As measured, Bi3O4Cl (C2/c) has a volume of 18.66 Å³/atom (293 K, diffraction). vdW-DF3-opt2 gives Bi3O4Cl in C2/c, no. 15 a mean atomic volume of 18.6 A^3/atom.

r²SCAN+D4 predicts that Fe2B2O5 (iron(II) pyroborate) in P-1, no. 2 has a mean atomic volume of 9.9 A^3/atom.

Experimentally, GdPt (Pnma) has a volume of 22.25 Å³/atom (diffraction). vdW-DF-cx gives GdPt in Pnma, no. 62 a mean atomic volume of 22.0 A^3/atom.

In experiments on CdS (P63mc), the volume is 25.12 Å³/atom (diffraction). r²SCAN-L gives wurtzite cadmium monosulfide a mean atomic volume of 25.6 A^3/atom.

Measurements on ICl (P21/c) find a volume of 35.72 Å³/atom (diffraction). MACE-MPA-0 (a learned potential that was trained on PBE), at its own relaxed structure and not DFT's predicts that ICl (iodine(I) chloride) in P21/c, no. 14 has a mean atomic volume of 44.4 A^3/atom.

In experiments on WO3 (P21/c), the volume is 13.24 Å³/atom (diffraction). DFT-HSE06 predicts that monoclinic WO3 in P21/c has a mean atomic volume of 13.9 A^3/atom.

Measurements on TlSbS2 (P-1) find a volume of 26.66 Å³/atom (diffraction). optB88-vdW gives weissbergite (TlSbS2) in P-1 a mean atomic volume of 27.7 A^3/atom.

DFT-PBEsol gives Ce3Pd3Bi4 in I-43d, no. 220 a mean atomic volume of 24.2 A^3/atom.

In experiments on P2Se5 (P21/c), the volume is 26.97 Å³/atom (295 K, diffraction). vdW-DF2 gives P2Se5 in P21/c a mean atomic volume of 30.8 A^3/atom.

In the lab, PtTe (R-3m) shows a volume of 22.65 Å³/atom (diffraction). revTPSS gives PtTe in R-3m, no. 166 a mean atomic volume of 22.8 A^3/atom.

When K3CdB5O10 (P21/c) is measured, the volume is 13.75 Å³/atom (296 K, diffraction). r²SCAN+D4 gives K3CdB5O10 in P21/c, no. 14 a mean atomic volume of 13.3 A^3/atom.

In the lab, Eu3S4 (I-43d) shows a volume of 22.14 Å³/atom (diffraction). r²SCAN+D4 gives Eu3S4 (trieuropium tetrasulfide) in I-43d, no. 220 a mean atomic volume of 22.3 A^3/atom.

Experiment gives BiVO4 (I41/amd) a volume of 14.63 Å³/atom (diffraction). r²SCAN0 gives tetragonal zircon bismuth vanadium tetraoxide a mean atomic volume of 14.1 A^3/atom.

In the lab, FeBO3 (R-3c) shows a volume of 8.95 Å³/atom (diffraction). LAK gives calcite-type iron(III) borate a mean atomic volume of 9.2 A^3/atom.

Experiment gives CeRh3 (Pm-3m) a volume of 16.28 Å³/atom (diffraction). OFR2 gives CeRh3 in Pm-3m a mean atomic volume of 16.1 A^3/atom.

When AgGaTe2 (I-42d) is measured, the volume is 29.51 Å³/atom (diffraction). DFT-PBEsol gives AgGaTe2 in I-42d a mean atomic volume of 29.8 A^3/atom.

In experiments on ErPt3 (Pm-3m), the volume is 16.63 Å³/atom (diffraction). PET-OMat (a learned potential that was trained on PBE), at its own relaxed structure and not DFT's gives ErPt3 in Pm-3m a mean atomic volume of 17.2 A^3/atom.

Measurements on GdPt2 (Fd-3m) find a volume of 18.54 Å³/atom (diffraction). DFT-r2SCAN gives cubic Laves phase GdPt2 a mean atomic volume of 18.8 A^3/atom.

SCAN predicts that MgBr2 (magnesium dibromide) in P-3m1, no. 164 has a mean atomic volume of 27.4 A^3/atom.

PBE0 predicts that La2O2(SO4) (lanthanum oxysulphate) in C2/c, no. 15 has a mean atomic volume of 13.8 A^3/atom.

As measured, CuAlS2 (I-42d) has a volume of 18.57 Å³/atom (diffraction). rVV10 gives chalcopyrite copper aluminium disulphide a mean atomic volume of 19.0 A^3/atom.

In the lab, OsP2 (Pnnm) shows a volume of 14.45 Å³/atom (120 K, diffraction). DFT-PBE gives marcasite-type OsP2 in Pnnm a mean atomic volume of 14.9 A^3/atom.

Measurements on CoP3 (Im-3) find a volume of 14.33 Å³/atom (diffraction). PBE0 predicts that skutterudite cobalt triphosphide has a mean atomic volume of 14.0 A^3/atom.

When LaMg (Pm-3m) is measured, the volume is 31.05 Å³/atom (diffraction). r²SCAN0 gives CsCl-type LaMg a mean atomic volume of 31.7 A^3/atom.

When Cd3P2 (Pn-3m) is measured, the volume is 22.25 Å³/atom (diffraction). PBE+D3 predicts that α-tricadmium diphosphide has a mean atomic volume of 23.4 A^3/atom.

In the lab, CsPbI2Br (P21/m) shows a volume of 48.16 Å³/atom (295 K, diffraction). revTPSS predicts that CsPbI2Br in Pnma has a mean atomic volume of 46.4 A^3/atom.

In experiments on BiSBr (Pnma), the volume is 26.00 Å³/atom (diffraction). revPBE+D3 gives demicheleite-(Br) (BiSBr) in Pnma a mean atomic volume of 26.1 A^3/atom.

As measured, ErAu (Pm-3m) has a volume of 21.94 Å³/atom (diffraction). rVV10 gives ErAu in Pm-3m a mean atomic volume of 23.1 A^3/atom.

As measured, InPS4 (I-4) has a volume of 23.87 Å³/atom (diffraction). vdW-DF2 predicts that InPS4 in I-4, no. 82 has a mean atomic volume of 26.9 A^3/atom.

In experiments on K2Mn(SO4)2·2H2O (P-1), the volume is 11.94 Å³/atom (diffraction). optB86b-vdW predicts that K2Mn(SO4)2·2H2O in P-1 has a mean atomic volume of 11.8 A^3/atom.

Measurements on La3S4 (I-43d) find a volume of 23.76 Å³/atom (diffraction). DFT-HSE06 gives La3S4 in I-43d a mean atomic volume of 23.6 A^3/atom.

MS2 predicts that Heusler Ni2HfAl in Fm-3m, no. 225 has a mean atomic volume of 13.6 A^3/atom.